Simulation summary

Calculations on YLuAl2O6 (P-3m1) with r²SCAN yield a hole effective mass m$_h$* harmonically averaged over directions of 1.206 m_0.
With LDA, we obtain for nitratine (sodium nitrate) (external pressure of 3 GPa) a V/N of 10.6 Å³ per atom. As measured, NaNO3 (R-3c) at ambient pressure has a volume of 12.48 Å³/atom (293 K, diffraction).
Calculations on AuInO$_3$ (C2/c) with r²SCAN (remark: doubtful: it includes the strain energy of another functional's geometry) yield a formation energy from the elements of -0.94 eV per atom.
With PET-OMat-S (machine-learned potential), we obtain for CrMoN$_2$ (Pmm2) a bulk elastic modulus of 351 GPa.